r2SCAN+rVV10 run on Y2Si2O7 (P-1) finished: mean atomic volume = 12.0 Å³ per atom [measured: Y2Si2O7 (C2/m): volume 12.91 Å³/atom (100 K, diffraction)]
r2SCAN+rVV10 run on monoclinic MoTe2O7 (No. 14) finished: compression modulus = 34 GPa
r2SCAN+rVV10 run on hexagonal Cs2Mo3Re3Sb3Se3 (No. 174) finished: computed bandgap = 0.53 eV
r²SCAN run on triclinic Sc8Ti7N14 (No. 2) finished: net magnetization = 0.00 μ_B/atom
r²SCAN run on Cu6SnWS8 (P-4m2) finished: mean atomic volume = 18.7 Å³ per atom
r²SCAN run on alpha-Al4SiC4 (21-30) surface finished: surface energy = 1.74 J/m^2
r²SCAN run on ZnGa4As4S (R3m), (11-20) surface finished: surface energy = 0.67 J/m^2
r²SCAN run on monoclinic Ag7PdF4 (No. 10) finished: computed bandgap = 0.00 eV
r²SCAN run on tetragonal V6ReTc (No. 139) finished: mean atomic volume = 13.4 Å³ per atom
r²SCAN run on rhombohedral Zr3O (No. 148) finished: shear modulus = 64 GPa, Young's modulus E = 168 GPa
HSE06 run on R-Nb2O5 (C2/m) finished: computed min. direct gap = 4.35 eV [measured: Nb2O5 (orthorhombic T-phase, Pbam): band gap 3.42 eV (powder, UV-vis spectroscopy)]
r²SCAN run on MgAl4Sb5 (I-4) finished: computed bandgap = 0.00 eV
r2SCAN+U run on orthorhombic Th2V2O9 (No. 64) finished: ρ_calc = 4.99 g/cm³, decomposition energy (negative if stable) = 12 meV atom⁻¹
r²SCAN run on Mg15Ti16RuO48 (P1) finished: mean atomic volume = 10.2 Å³ per atom
r2SCAN+rVV10 run on triclinic Cu3Al15TeS23 (No. 1) finished: formation energy per atom = -1.13 eV per atom
DD-RSH-CAM with spin-orbit coupling run on tetragonal NaGaSe2 (No. 122) finished: computed E_g^dir − E_g (DD-RSH-CAM) = 0.00 eV
an optimally tuned hybrid (PBE-based) run on monoclinic RbCu2PaS4 (No. 12) finished: optimally tuned α_SR = 23.4 %, second central moment of the Wannier function used in the tuning procedure = 0.67 Å²
HSE06 run on orthorhombic KNbN2 (No. 61) finished: computed min. direct gap = 3.19 eV
HSE06+D3 run on trigonal YZnAsS (No. 156) finished: mean atomic volume = 21.9 Å³ per atom
r²SCAN run on orthorhombic Hf2MnIr (110) surface (No. 38) finished: work function Φ = 4.20 eV
r²SCAN run on hexagonal InAlO3 (No. 194) finished: net magnetization = 0.00 μ_B/atom
r2SCAN+rVV10 run on monoclinic Ta2PdSe6 (No. 9) finished: mean atomic volume = 23.0 Å³ per atom
HSE06 run on tetragonal Nd4Si2O7S3 (No. 141) (remark: 4f levels left out) finished: computed min. direct gap = 3.61 eV
r2SCAN+rVV10 run on rhombohedral SnGe3(SeO3)8 (No. 148) finished: net magnetization = 0.00 μ_B/atom
r2SCAN+rVV10 run on PdTe5 (P2/m) finished: compression modulus = 42 GPa
the study of a defect (r2SCAN+rVV10, against HSE06's band edges) run on zinc-blende BSb, H interstitial defect finished: defect formation enthalpy at mid-gap E_F under the growth conditions most favourable to the defect = 2.46 eV
HSE06 run on cubic Li2CrO4 (No. 227) finished: computed min. direct gap = 3.63 eV
PBEsol run on cubic HfAuIn (210) surface (No. 216) finished: surface energy = 1.76 J/m^2
HSE06 run on monoclinic TiTaVIr3Ge2Bi (No. 8) finished: computed min. direct gap = 1.71 eV
r²SCAN run on rhombohedral Sr3Ca3Sc2Ir2O12 (No. 155) finished: ρ_calc = 6.09 g/cm³, decomposition energy (negative if stable) = 56 meV atom⁻¹, cohesive energy (E_coh) = 5.86 eV per atom
r2SCAN+rVV10 run on orthorhombic AlNbBr8 (No. 63) finished: computed bandgap = 1.72 eV
learned potential, on a structure that it relaxed and DFT didn't run on orthorhombic Pd3Cu2Au4Sn (010) surface (No. 65) finished: MLIP adsorption energy of O (MLIP-relaxed structure, no DFT relaxation) = 2.94 eV, MLIP adsorption energy of OH at the MLIP-relaxed geometry, without DFT relaxation = 1.27 eV, MLIP adsorption energy of OOH at the MLIP-relaxed geometry, without DFT relaxation = 4.83 eV